First-principles data

tetragonal RuHfZr4 in P4/mmm by PET-MAD-S 1.6 (machine-learned potential) -> modulus of rigidity (Hill average) 44.71 GPa, E_VRH 115.1 GPa, c11 177.5 GPa, c12 55.71 GPa, c13 62.84 GPa, c33 111.5 GPa
α-SnS in Pnma, at 1.5 GPa by DFT (PBEsol) -> modulus of rigidity (Hill average) 28.12 GPa, E_VRH 70.55 GPa, ν (Hill average) 0.254, longitudinal sound velocity v_l (polycrystalline) 3.930 km/s, aggregate shear-wave velocity V_S 2.256 km/s; vs lab value: SnS (Pnma): shear modulus 23.1 GPa (at room temperature, from the speeds of sound, on a sintered polycrystal); SnS (Pnma) at ambient pressure: Young's modulus 39.6 GPa (ultrasonic pulse echo), Poisson's ratio 0.37 (ultrasonic pulse echo), longitudinal speed of sound 3715 m/s, or 3.715 km/s (ultrasonic pulse echo), transverse speed of sound 1701 m/s (ultrasonic pulse echo)
tetragonal Al3PAs2 in I-4m2 by GFN1-xTB (tight binding) -> modulus of rigidity (Hill average) 31.25 GPa, E_VRH 81.33 GPa, c11 118.0 GPa, c12 32.13 GPa, c13 54.63 GPa, c33 95.27 GPa
GaAl2As3 in P31m by GFN1-xTB (tight binding) -> modulus of rigidity (Hill average) 29.13 GPa, E_VRH 75.82 GPa, c11 105.8 GPa, c12 48.43 GPa, c13 33.78 GPa, c33 128.6 GPa
monoclinic Ta6C5 in C2/m by MACE-MPA-0 (machine-learned potential) -> modulus of rigidity (Hill average) 172.3 GPa, E_VRH 433.8 GPa, ν (Hill average) 0.259, longitudinal sound velocity v_l (polycrystalline) 6.048 km/s, aggregate shear-wave velocity V_S 3.450 km/s, Debye temperature from elastic wave velocities 499.3 K
K2NaLiZn2Se4 in C222 by PET-OMAD-S (machine-learned potential) -> modulus of rigidity (Hill average) 11.82 GPa, E_VRH 30.69 GPa, ν (Hill average) 0.298, longitudinal sound velocity v_l (polycrystalline) 3.261 km/s, aggregate shear-wave velocity V_S 1.749 km/s, Debye temperature from elastic wave velocities 202.1 K
monoclinic BaSi4O9 in C2 by MACE-MPA-0 (machine-learned potential) -> modulus of rigidity (Hill average) 62.93 GPa, E_VRH 164.6 GPa, ν (Hill average) 0.307, longitudinal sound velocity v_l (polycrystalline) 7.548 km/s, aggregate shear-wave velocity V_S 3.981 km/s, Debye temperature from elastic wave velocities 582.7 K
tetragonal GaNiGe in P4/nmm by MACE-MPA-0 (machine-learned potential) -> modulus of rigidity (Hill average) 39.30 GPa, E_VRH 103.7 GPa, c11 149.7 GPa, c12 48.63 GPa, c13 71.27 GPa, c33 196.5 GPa
rhombohedral AgPt3Ca2 in R-3m by PET-OMAD-S (machine-learned potential) -> modulus of rigidity (Hill average) 52.84 GPa, E_VRH 138.6 GPa, c11 215.2 GPa, c12 87.33 GPa, c13 75.99 GPa, c33 197.3 GPa
Pd5AgSe in P4/mmm by HSE06 hybrid DFT -> modulus of rigidity (Hill average) 42.54 GPa, E_VRH 116.0 GPa, c11 185.1 GPa, c12 134.2 GPa, c13 109.1 GPa, c33 196.8 GPa
Ru4NiPt3P4 in P-43m by SevenNet-0 (machine-learned potential) -> modulus of rigidity (Hill average) 48.32 GPa, E_VRH 136.1 GPa, c11 328.2 GPa, c12 207.7 GPa, c44 41.67 GPa, ν (Hill average) 0.408
Mn2FeCoNi8 in Fmmm by MACE-MPA-0 (machine-learned potential) (remark: not the ground state) -> modulus of rigidity (Hill average) 81.31 GPa, E_VRH 209.9 GPa, ω_max(Γ) of the simulation cell 277.3 cm-1, ΔE_mix vs. Pmmm MnCoNi4 and Pmmm MnFeNi4 -5.934 meV atom⁻¹, ν (Hill average) 0.291, longitudinal sound velocity v_l (polycrystalline) 5.712 km/s
4H-silicon carbide, at a pressure of 7.5 GPa by PET-OMAD-S (machine-learned potential) -> modulus of rigidity (Hill average) 180.5 GPa, E_VRH 434.0 GPa, c11 511.1 GPa, c12 142.0 GPa, c13 75.43 GPa, c33 577.6 GPa; vs lab value: SiC (4H, P63mc) at ambient pressure: C11 507 GPa (single crystal, Brillouin scattering), C13 52 GPa (300 K), C33 553 GPa (300 K); SiC (hexagonal (4H, 6H), P63mc) at ambient pressure: C12 95 GPa (single crystal, one value given for both 4H and 6H); SiC (mixed 4H and 6H, P63mc) at ambient pressure: Young's modulus 440 GPa (ceramic, 1 wt% C added, 0.22 wt% O in powder, mainly 6H); SiC (α, P63mc) at ambient pressure: shear modulus 177 GPa (ceramic, sintered)
cubic Mg3PCl3 in Pm-3m by DFT (PBEsol) -> modulus of rigidity (Hill average) 37.57 GPa, E_VRH 92.35 GPa, c11 113.3 GPa, c12 28.55 GPa, c44 34.68 GPa
monoclinic ordered In0.75Ga0.25As0.25P0.25Sb0.5 in Cm by DFT (PBEsol) -> modulus of rigidity (Hill average) 25.98 GPa, E_VRH 66.93 GPa, ω_max(Γ) of the simulation cell 327.8 cm-1, ΔE_mix vs. Cm In3GaAs2Sb2 and Cm In3GaP2Sb2 -0.930 meV atom⁻¹, ν (Hill average) 0.288, Vickers hardness (empirical model) 3.923 GPa
tetragonal PdMoZr4 in P4/mmm by MACE-MPA-0 (machine-learned potential) -> modulus of rigidity (Hill average) 35.55 GPa, E_VRH 97.56 GPa, c11 177.6 GPa, c12 89.86 GPa, c13 108.5 GPa, c33 177.7 GPa
Au2SbTe in P-6m2 by MACE-MPA-0 (machine-learned potential) -> modulus of rigidity (Hill average) 11.95 GPa, E_VRH 34.31 GPa, c11 104.1 GPa, c12 82.77 GPa, c13 80.46 GPa, c33 102.7 GPa
Cd7S4Te3 in R3m by Stillinger-Weber (force field) -> modulus of rigidity (Hill average) 27.12 GPa, E_VRH 68.89 GPa, c11 84.34 GPa, c12 30.73 GPa, c13 30.64 GPa, c33 98.18 GPa
triclinic ordered Al0.5Ga0.5P0.25As0.5Sb0.25 in P1 by GFN1-xTB (tight binding) -> modulus of rigidity (Hill average) 28.65 GPa, E_VRH 74.79 GPa, ω_max(Γ) of the simulation cell 388.7 cm-1, ΔE_mix vs. I-4 Ga4PAs2Sb and I-4 Al4PAs2Sb -35.51 meV atom⁻¹, ν (Hill average) 0.305, Vickers hardness (empirical model) 4.326 GPa
tetragonal SnZnCuAgTe4 in I-4 by DFT (PBEsol) -> modulus of rigidity (Hill average) 18.09 GPa, E_VRH 48.43 GPa, c11 65.26 GPa, c12 42.08 GPa, c13 42.54 GPa, c33 64.71 GPa
monoclinic ordered Sr0.75Ca0.25ClBr in Cm by DFT (PBEsol) -> modulus of rigidity (Hill average) 10.30 GPa, E_VRH 26.85 GPa, ω_max(Γ) of the simulation cell 208.2 cm-1, ΔE_mix vs. P21/m SrClBr and P21/m CaClBr 3.333 meV atom⁻¹, ν (Hill average) 0.303, longitudinal sound velocity v_l (polycrystalline) 3.246 km/s
rhombohedral ordered GeTe0.25Se0.75 in R3m by PET-OMAD-S (machine-learned potential) -> modulus of rigidity (Hill average) 22.46 GPa, E_VRH 56.14 GPa, c11 83.29 GPa, c12 24.88 GPa, c13 28.19 GPa, c33 36.02 GPa
InGa4PAs4 in R3m by GFN1-xTB (tight binding) -> modulus of rigidity (Hill average) 26.96 GPa, E_VRH 70.42 GPa, c11 99.75 GPa, c12 41.69 GPa, c13 36.45 GPa, c33 117.0 GPa
monoclinic ordered Ba0.5Ca0.5N6 in Pm by DFT (PBEsol) -> modulus of rigidity (Hill average) 10.99 GPa, E_VRH 30.10 GPa, ω_max(Γ) of the simulation cell 2211 cm-1, ν (Hill average) 0.369, longitudinal sound velocity v_l (polycrystalline) 4.304 km/s, aggregate shear-wave velocity V_S 1.959 km/s